Compound; Symmetry; System; Method; Remark; Result; expt.
Se1 Te1 W1; No. 187; niobium replacing tungsten (next to 6 Te), 1 of 8 replaced; PBE+D3(BJ); -; "lattice parameter a 3.388 angstrom; lattice constant c 13.31 angstrom; mean dopant-site bond length (CN = 6) 2.756 angstrom; change in average atomic volume 0.976 %"; -
Co3 Fe5; No. 229; -; PBEsol; -; lattice parameter a 5.603 angstrom; -
TaNb3; Fm-3m; Zr substituting for Ta, 1 in 8; PBE; -; "lattice parameter a 6.634 angstrom; mean dopant-site bond length (CN = 8) 2.916 angstrom; change in average atomic volume 0.619 %"; -
Al3 Ga1 Sb4; No. 160; -; PBE; -; "lattice parameter a 4.407 angstrom; lattice constant c 43.10 angstrom"; -
Lu4 P1 Sb3; No. 221; zirconium replacing lutetium (next to 6 Sb), 1 of 16 replaced; PBEsol; -; "lattice parameter a 5.860 angstrom; mean dopant-site bond length (CN = 6) 2.897 angstrom; change in average atomic volume -0.904 %"; -
Cd5 Hg1 S6; No. 6; -; PBEsol; -; "lattice parameter a 7.152 angstrom; unit-cell parameter b 4.133 angstrom; lattice constant c 10.12 angstrom"; -
Cd1 Hg1 Mg2 Se4; No. 25; -; PBE; -; "lattice parameter a 4.339 angstrom; unit-cell parameter b 8.672 angstrom; lattice constant c 6.059 angstrom; D_calc 4.935 g/cm3; avg. NN distance r_NN 2.623 angstrom; average distance between Mg and its 4 nearest neighbours 2.601 angstrom"; -
ScInAl2O6; R3; -; PBEsol; -; "lattice parameter a 5.110 angstrom; lattice constant c 13.25 angstrom"; -
Sc2ZnGeO6; R3; F substituting for O (4-fold site), 2.38% F; PBE; -; "lattice parameter a 5.252 angstrom; lattice constant c 14.39 angstrom; mean dopant-site bond length (CN = 4) 2.293 angstrom; change in average atomic volume -0.729 %"; -
CaCuO2; P4/mmm; In substituting for Cu, 1 in 8; r²SCAN; -; "lattice parameter a 3.898 angstrom; lattice constant c 3.152 angstrom; mean dopant-site bond length (CN = 4) 2.038 angstrom; change in average atomic volume 3.003 %"; -
TiO2-II; -; -; PBEsol; -; "lattice parameter a 4.538 angstrom; unit-cell parameter b 5.495 angstrom; lattice constant c 4.879 angstrom"; a = 4.531, b = 5.501, c = 4.906 Å (powder, on the paper's own axes)
C40 TaSi2; P6222; -; PBEsol; -; "lattice parameter a 4.765 angstrom; lattice constant c 6.555 angstrom; D_calc 9.165 g/cm3; avg. NN distance r_NN 2.566 angstrom; average distance between Si and its 14 nearest neighbours 2.839 angstrom"; a = 4.783, c = 6.565 Å (hexagonal), density = 9.14 g/cm³ (given as specific gravity)
fcc Cu; -; substitutional gold, 1 of 27 replaced; PBE; -; "lattice parameter a 3.657 angstrom; mean dopant-site bond length (CN = 12) 2.632 angstrom; change in average atomic volume 2.082 %"; -
C4 K1 Y1; No. 12; -; PBE; -; "lattice parameter a 8.305 angstrom; unit-cell parameter b 3.847 angstrom; lattice constant c 7.590 angstrom; D_calc 2.662 g/cm3; avg. NN distance r_NN 1.764 angstrom; lattice angle β of the conventional cell 115.1 °"; -
Ga2 Se1 Te1; No. 186; arsenic replacing selenium, 1 of 8 replaced; PBE+D3(BJ); -; "lattice parameter a 3.945 angstrom; lattice constant c 16.09 angstrom; mean dopant-site bond length (CN = 3) 2.461 angstrom; change in average atomic volume -1.214 %"; -
YBi2O4Br; P4/mmm; S substituting for Br, 1 in 4; PBEsol; -; "lattice parameter a 3.851 angstrom; lattice constant c 8.956 angstrom; mean dopant-site bond length (CN = 20) 3.578 angstrom; change in average atomic volume -2.171 %"; -
F6 Li1 Ru1; No. 148; -; PBE; doubtful; lattice parameter a 5.301 angstrom; a = 5.074, c = 13.524 Å (299 K, synchrotron powder XRD)
Al4 Co1 Ni1 Ru2; No. 166; -; PBEsol; -; "lattice parameter a 4.119 angstrom; lattice constant c 20.16 angstrom"; -
C2 La1 Ru3; No. 191; -; PBE; -; "lattice parameter a 5.563 angstrom; lattice constant c 2.915 angstrom"; -
Al1 Ga1 N2; No. 115; -; PBEsol; -; "lattice parameter a 3.143 angstrom; lattice constant c 8.858 angstrom; D_calc 4.735 g/cm3; avg. NN distance r_NN 1.915 angstrom; separation of the closest pair of atoms 1.897 angstrom"; -
B1 Co2; No. 140; -; PBE; -; "lattice parameter a 4.949 angstrom; lattice constant c 4.254 angstrom"; a = 5.012, c = 4.22 Å (C16 (CuAl2 type))
Al3 Ga1 O6; No. 146; tin replacing aluminum (site 2 of 3), 8.33% Sn substitution; r²SCAN; -; "lattice parameter a 4.891 angstrom; lattice constant c 13.15 angstrom; mean dopant-site bond length (CN = 6) 2.164 angstrom; change in average atomic volume 3.486 %"; -
Li; -; slab cut parallel to the (110) plane, ca. 7 Å thick; PBE; -; "lattice parameter a 3.438 angstrom; unit-cell parameter b 4.861 angstrom; avg. NN distance r_NN 2.890 angstrom; vertical height h between the lowest and highest atoms 4.648 angstrom"; -
O6 Sn1 Sr2 Ti1; No. 12; -; PBE; -; "lattice parameter a 9.824 angstrom; unit-cell parameter b 5.680 angstrom; lattice constant c 5.712 angstrom"; -
Cd1 S2 Se2 Zn3; No. 156; -; PBE; -; "lattice parameter a 4.026 angstrom; lattice constant c 13.23 angstrom"; -
In2AsSb; P3m1; under +1% of biaxial strain in the (0001) plane; PBE; -; "lattice parameter a 4.571 angstrom; lattice constant c 7.413 angstrom"; -
Hg2SSe; P3m1; -; PBE; -; "lattice parameter a 4.336 angstrom; lattice constant c 7.100 angstrom; D_calc 7.357 g/cm3; avg. NN distance r_NN 2.630 angstrom; separation of the closest pair of atoms 2.603 angstrom"; -
Fe2 Ge1 O4; No. 141; gallium replacing germanium, 1 of 4 replaced; LDA; -; "lattice parameter a 5.844 angstrom; lattice constant c 8.267 angstrom; mean dopant-site bond length (CN = 4) 1.842 angstrom; change in average atomic volume 0.201 %"; -
Mo1 S4 Se4 W3; No. 8; chlorine replacing selenium (site 4 of 4), 12.5% Cl substitution; PBE+D3(BJ); -; "lattice parameter a 25.66 angstrom; unit-cell parameter b 3.198 angstrom; lattice constant c 5.533 angstrom; mean dopant-site bond length (CN = 3) 2.514 angstrom; change in average atomic volume -0.834 %"; -
Ge2 N4 Si1; No. 6; -; PBEsol; -; "lattice parameter a 7.940 angstrom; unit-cell parameter b 3.037 angstrom; lattice constant c 7.945 angstrom; D_calc 4.591 g/cm3; avg. NN distance r_NN 1.793 angstrom; lattice angle β of the conventional cell 120.0 °"; -
In5Sn; C2/m; -; PBEsol; -; "lattice parameter a 16.60 angstrom; unit-cell parameter b 3.406 angstrom; lattice constant c 5.554 angstrom; D_calc 7.557 g/cm3; avg. NN distance r_NN 3.246 angstrom; lattice angle β of the conventional cell 104.3 °"; -
Ta3Mo3Al2C4; P3m1; -; PBEsol; -; "lattice parameter a 3.054 angstrom; lattice constant c 18.79 angstrom"; -